Computed values

formula	space group	case	functional	remark	result	measured
C4H7BrAtNS2	Cc	-	SCAN0	-	computed minimum direct energy gap 4.396 eV	-
SnTiBa2O6	P4/mmm	+5.4% [001]/[110] shear strain	DFT (r2SCAN)	doubtful	hole eff. mass (directional harmonic avg.) 1.171 m_0	-
B5PAs3Sb	R3m	-	vdW-DF3-opt1	-	electron effective mass m* 0.32 m_0	-
CoMnGe	P-62m	-	DFT (r2SCAN)	doubtful: it relaxed to a cell whose proportions differ from the given one's by over 8%	isotropic aggregate VS 2.707 km s⁻¹; ΘD (elastic) 382.4 K	-
NdSb2O4Cl	P4/mmm	-	sX-LDA	-	magnetization M 0.38 Bohr magnetons per atom	-
gadolinium iodide (GdI3)	-	nanosheet	DFT (PBEsol)	-	electron affinity χ 4.91 eV	-
Ag6TaMg	P4/mmm	-	DFT (r2SCAN)	-	volume 17.5 Å³/atom	-
Zn2K2STeSe	Cm	-	MACE-MPA-0 (machine-learned potential)	-	Hill-averaged shear modulus GH 10.82 GPa; modulus of elasticity (Hill average) 27.76 GPa; isotropic Poisson ratio (VRH) 0.282; polycrystalline P-wave velocity 3.127 km s⁻¹; isotropic aggregate VS 1.722 km s⁻¹; ΘD (elastic) 185.8 K	-
Co2NiTi	P4/mmm	at a pressure of 7.5 GPa	SCAN	doubtful	computed E_gap 0.00 eV	-
SrCd2InGe	I4mm	-	DFT (r2SCAN)	doubtful	c-axis length 12.06 Å	-
Sr3Ga2As4	C2/m	+1% uniaxial strain along [010]	hybrid DFT (HSE06)	doubtful	computed E_gap 0.30 eV	-
ruthenium (Ru)	-	-0.75% [11-20] uniaxial strain	DFT (r2SCAN)	-	volume 13.5 Å³/atom	unstrained Ru (P63/mmc): volume = 13.55 Å³/atom (diffraction)